Computed values

DFT (PBE) gives EuCo2Al9 [P6/mmm] a net magnetic moment μ of 0.58 Bohr magnetons per atom.
r2SCAN meta-GGA gives Nb2 S5 [I4/mmm] a volume of 34.2 A^3/atom.
DFT (PBEsol) predicts that MnCoPt [P3m1] has a net magnetic moment μ of 1.46 Bohr magnetons per atom.
DFT (PBE) predicts that La4Se3S [Pm-3m] (on the lattice of Lu4Se3S) has a compression modulus of 191 GPa.
MS2 predicts that ordered Mg0.5Cd0.5WO4 [P2] has an effective mass of electrons of 2.42 m0.
GW (G0W0 from PBE) gives zinc-blende germanium carbide a calculated energy gap of 2.29 eV.
MACE-MPA-0 (machine-learned potential) predicts that SnSiO4 [Cmmm] (+1% uniaxial strain along [100]) has a strain energy per atom of 1.218 meV atom⁻¹ and an axial stress under uniaxial loading (tensile positive) of 3.811 GPa.
DFT (PBEsol) predicts that ordered Sc0.6Al0.4N [C2/m] (-1.5% biaxial strain in the (100) plane) (remark: doubtful: the gap is so narrow that the bands may be inverted) has an effective mass of electrons of 0.28 m0.
DFT (PBEsol) predicts that Ga2 Mg1 S2 Se2 [C2] (+1.5% biaxial strain in the (001) plane) has a maximum distance from Ga to its first-shell neighbors of 2.415 Å and a lattice strain Δd/d_0 of the (001) planes of -1.078 %.
DFT (PBEsol) predicts that orthorhombic lanthanum orthotantalate (at 6 GPa) has a directionally averaged hole effective mass (harmonic mean) of 1.381 m0.
DFT (PBE) predicts that ordered Ge0.25Si0.75O2 [P2/m] has a calculated energy gap of 3.66 eV.
DFT (PBEsol) gives full-Heusler VFe2Si (on the lattice of MnFe2Si) a compression modulus of 296 GPa.
DFT (PBEsol) predicts that IrCo2Pt [I-4m2] (+1% biaxial strain in the (100) plane) has a density of states within about 0.2 eV of the Fermi energy of 1.520 states/eV per atom, a ⟨v_F⟩ of 2.699 10⁵ m/s, a spin polarization around the Fermi energy of -3.65 %, a highest spin moment of any atom of 1.427 μB, a strain energy per atom of 2.778 meV atom⁻¹ and a half-trace of the in-plane stress tensor (compression negative) of 3.504 GPa.
DFT (PBE) predicts that ordered Hg0.5Zn0.5Te [R3m] has a softest optical mode frequency at q = 0 (negative if unstable) of 40.93 cm⁻¹.
PBE+D3(BJ)-ATM predicts that ordered Zr0.5Ti0.5SSe [P3m1] has a softest optical mode frequency at q = 0 (negative if unstable) of 32.64 cm⁻¹.
HSE03 predicts that Cu1 Nb1 O3 [R3c] has a calculated energy gap of 1.77 eV. Experiment gives Cu1 Nb1 O3 (C2/m) a band gap of 2.0 eV.
DFT (PBE) predicts that NbTa3Si4 [Pmmm] has a density of states within about 0.2 eV of the Fermi energy of 0.415 states/eV per atom.
r2SCAN meta-GGA gives InAlTe2 [R-3m] a density of states within about 0.2 eV of the Fermi energy of 0.149 states/eV per atom.
DFT (PBE) gives Ca1 Cd1 F4 [P4/mmm] (+0.8% biaxial strain in the (100) plane) a calculated min. direct gap of 4.215 eV.
PBE+D3(BJ) predicts that TaSnSe4 [P-6m2] has an out-of-plane (c-axis) ρλ product of 46.45 10⁻¹⁶ Ω m².
PET-MAD-S 1.6 (machine-learned potential) predicts that Mo2 N3 W1 [P6_3/mmc] (remark: without LO-TO splitting) has an ω_max(Γ) of 589 cm⁻¹.
revTPSS gives Li1 Sb2 [Pa-3] a density of states within about 0.4 eV of the Fermi energy of 0.623 states/eV per atom.
TPSS predicts that Hg1 S2 Se1 Zn2 [P3m1] has a calculated energy gap of 0.15 eV.
LAK predicts that zinc-blende AlAs [F-43m] has an energy difference ΔE with respect to the wurtzite phase of -10.11 meV atom⁻¹.
rev-vdW-DF2 gives ordered W0.5Mo0.5O3 [Imma] (at 3 GPa) a volume of 13.8 A^3/atom.
r2SCAN meta-GGA gives tetragonal rutile vanadium(IV) oxide a ν_H of 0.285, a speed of sound (longitudinal, polycrystalline) of 9.301 km/s, a transverse elastic wave velocity in the polycrystal of 5.099 km/s and a Debye temperature from elastic constants of 793.0 K. Experiment gives VO2 (phase not stated) a Debye temperature of 700 K (powder, calorimetric, from heat capacity at 150 K, insulating phase).
DFT (PBEsol) gives Os2 Rb1 S6 [Fd-3m] a ρ of 5.171 g cm⁻³, a mean nearest-neighbour distance of 2.449 Å, a lattice parameter a of 11.91 Å and a ⟨d_NN⟩ (S site, 2-fold coordination) of 2.318 Å.
DFT (PBEsol) predicts that ordered GaSb0.25As0.75 [P-43m] (+1.5% uniaxial strain along [110]) has a strain energy per atom of 1.464 meV atom⁻¹ and an axial stress under uniaxial loading (tensile positive) of 1.428 GPa.
DFT (PBEsol) gives germanium monoselenide (GeSe) [F-43m] a calculated energy gap of 0.00 eV. Experimentally, GeSe (Pnma) has a band gap of 1.0 eV (single crystal, optical absorption).
PET-OMAD-S+D3(BJ) (machine-learned potential) predicts that ordered MoS1.5Te0.5 [P3m1] (+3% uniaxial strain along [0001]) has a volume of 18.2 A^3/atom.
DFT (PBE) gives InPS2 [P-6m2] a density of states within about 0.2 eV of the Fermi energy of 0.379 states/eV per atom and a ⟨v_F⟩ of 5.444 10⁵ m/s.
DFT (PBEsol) predicts that Hf1 Nb1 O4 [R-3m] (-1% biaxial strain in the (0001) plane) has a lattice strain Δd/d_0 of the (0001) planes of 1.349 %.